First-principles data

At the GGA-PBEsol level, rhombohedral InBAsSb (space group R3m) (at 2 GPa) shows a mean density of states in a window of roughly ±0.2 eV centred on E_F of 0.337 states/eV per atom and a Fermi-surface average of v_F of 9.174 10⁵ m/s. According to GGA-PBEsol, cubic YAuCu4 (space group F-43m) (+3% biaxial strain in the (001) plane) has a mean density of states in a window of roughly ±0.2 eV centred on E_F of 0.532 states/eV per atom. At the LDA level, tetragonal NbNiCo2 (space group P4/mmm) (on the lattice of NbRhCo2) shows a mean density of states in a window of roughly ±0.2 eV centred on E_F of 0.868 states/eV per atom, a Fermi-surface average of v_F of 2.054 10⁵ m/s, a degree of spin polarisation around E_F of -42.01 % and a maximum site-projected spin moment of 0.333 μB. According to WC, tetragonal RuCoSi2 (space group P4/mmm) (+3% biaxial strain in the (001) plane) has a mean density of states in a window of roughly ±0.2 eV centred on E_F of 0.481 states/eV per atom. According to GGA-PBE, BaAg2Pb (space group R-3m) (-3% uniaxial strain along [0001]) has a mean density of states in a window of roughly ±0.2 eV centred on E_F of 0.301 states/eV per atom, a Fermi-surface average of v_F of 6.781 10⁵ m/s and a uniaxial stress (tension positive) of -0.988 GPa. According to LDA, MoTiC2 (space group P-3m1) has a mean density of states in a window of roughly ±0.2 eV centred on E_F of 0.509 states/eV per atom and a Fermi-surface average of v_F of 3.054 10⁵ m/s. At the GGA-PBEsol level, orthorhombic PdNiGe2 (space group Pmc2_1) (on the lattice of PdNiSi2) shows a mean density of states in a window of roughly ±0.2 eV centred on E_F of 0.256 states/eV per atom. According to revTPSS, trigonal Hf2TiN3 (space group P-3m1) (+1.5% biaxial strain in the (0001) plane) has a mean density of states in a window of roughly ±0.2 eV centred on E_F of 0.350 states/eV per atom. According to r²SCAN, Hf3SiCN3 (space group P4mm) has a mean density of states in a window of roughly ±0.2 eV centred on E_F of 0.234 states/eV per atom. According to LDA, hexagonal WPF (space group P-6m2) (at 2 GPa) has a mean density of states in a window of roughly ±0.2 eV centred on E_F of 0.866 states/eV per atom. At the WC level, Cu3Au-type Ni3Mn shows a mean density of states in a window of roughly ±0.2 eV centred on E_F of 1.049 states/eV per atom, a degree of spin polarisation around E_F of 8.50 % and a maximum site-projected spin moment of 3.004 μB. In experiments on it, the ordered moment is 3.5 μB (for Mn, roughly). At the r²SCAN level, CdSnSb2 (space group P3m1) shows a mean density of states in a window of roughly ±0.2 eV centred on E_F of 0.217 states/eV per atom. At the GGA-PBEsol level, cubic Pb2SrIrO6 (space group Fm-3m) (at 9 GPa) shows a mean density of states in a window of roughly ±0.2 eV centred on E_F of 0.525 states/eV per atom. At the r²SCAN level, orthorhombic Ba2FeNbO6 (space group Pmm2) shows a mean density of states in a window of roughly ±0.2 eV centred on E_F of 0.136 states/eV per atom, a degree of spin polarisation around E_F of -63.12 % and a maximum site-projected spin moment of 3.983 μB. According to revPBE, Cu3Au-type VPt3 has a mean density of states in a window of roughly ±0.2 eV centred on E_F of 1.157 states/eV per atom, a Fermi-surface average of v_F of 2.492 10⁵ m/s, a degree of spin polarisation around E_F of 72.31 % and a maximum site-projected spin moment of 1.438 μB. In experiments on VPt3 (phase not stated), the ordered moment is 1 μB (for V, 1.7 K, atomically ordered). At the PBE+D3(BJ) level, B1 LaP (remark: doubtful) shows a mean density of states in a window of roughly ±0.2 eV centred on E_F of 0.112 states/eV per atom. According to r²SCAN, trigonal CoAg (space group P3m1) has a mean density of states in a window of roughly ±0.2 eV centred on E_F of 0.532 states/eV per atom, a Fermi-surface average of v_F of 5.246 10⁵ m/s, a degree of spin polarisation around E_F of -49.70 % and a maximum site-projected spin moment of 1.954 μB. According to GGA-PBEsol, orthorhombic ZnHg3S3Te (space group Pmm2) has a mean density of states in a window of roughly ±0.2 eV centred on E_F of 0.395 states/eV per atom. According to GGA-PBE, TaN (space group P63/mmc) (on the lattice of MoN) has a mean density of states in a window of roughly ±0.2 eV centred on E_F of 0.275 states/eV per atom. According to LDA, trigonal GePb2C2Sn (space group P3m1) has a mean density of states in a window of roughly ±0.2 eV centred on E_F of 0.400 states/eV per atom. According to GGA-PBE, monoclinic GaAlSb2 (space group C2/m) (+1% biaxial strain in the (001) plane) (remark: doubtful: the k-mesh, or the interpolation on it, may be too coarse) has a mean density of states in a window of roughly ±0.2 eV centred on E_F of 0.375 states/eV per atom and a Fermi-surface average of v_F of 9.042 10⁵ m/s. According to LDA, Si4GeCSn2 (space group Cm) has a mean density of states in a window of roughly ±0.2 eV centred on E_F of 0.092 states/eV per atom. At the r²SCAN level, orthorhombic TiTa2NbC4 (space group Cmmm) (+2.25% shear strain between [100] and [001]) shows a mean density of states in a window of roughly ±0.2 eV centred on E_F of 0.323 states/eV per atom, a ΔE vs. the undeformed cell of 4.590 meV/atom and a stress in shear of 6.014 GPa. According to PBE+D3(BJ), trigonal Ti2SeTe3 (space group P3m1) (remark: doubtful) has a mean density of states in a window of roughly ±0.2 eV centred on E_F of 0.468 states/eV per atom. According to LDA, tetragonal Li4MoO4 (space group I4/m) has a mean density of states in a window of roughly ±0.2 eV centred on E_F of 0.340 states/eV per atom and a degree of spin polarisation around E_F of 43.37 %. At the GGA-PBE level, tetragonal Pb2In (space group I4/mmm) (on the lattice of Hg2In) shows a mean density of states in a window of roughly ±0.2 eV centred on E_F of 0.489 states/eV per atom and a Fermi-surface average of v_F of 13.06 10⁵ m/s. According to GGA-PBEsol, CoNiGeSi (space group Pmc21) has a mean density of states in a window of roughly ±0.2 eV centred on E_F of 0.361 states/eV per atom. According to SCAN, cubic TiPdAgSi (space group F-43m) has a mean density of states in a window of roughly ±0.2 eV centred on E_F of 0.587 states/eV per atom and a Fermi-surface average of v_F of 2.803 10⁵ m/s. At the TPSS level, Nb2CAs MAX phase (-0.75% biaxial strain in the (0001) plane) shows a mean density of states in a window of roughly ±0.2 eV centred on E_F of 0.364 states/eV per atom. According to GGA-PBEsol, NbTiMoN3 (space group Amm2) (+1.6% biaxial strain in the (001) plane, other dimensions held) has a mean density of states in a window of roughly ±0.2 eV centred on E_F of 0.115 states/eV per atom, a ΔE vs. the undeformed cell of 12.75 meV/atom and a direction-averaged in-plane stress σ_ip (positive for tension) of 12.96 GPa. At the SCAN level, Hf2Zr (space group P-3m1) (at 1 GPa) shows a mean density of states in a window of roughly ±0.2 eV centred on E_F of 0.763 states/eV per atom. According to GGA-PBE, cubic MgIr2Sn (space group Fm-3m) (on the lattice of MgNi2Sn) has a mean density of states in a window of roughly ±0.2 eV centred on E_F of 0.390 states/eV per atom and a Fermi-surface average of v_F of 3.696 10⁵ m/s.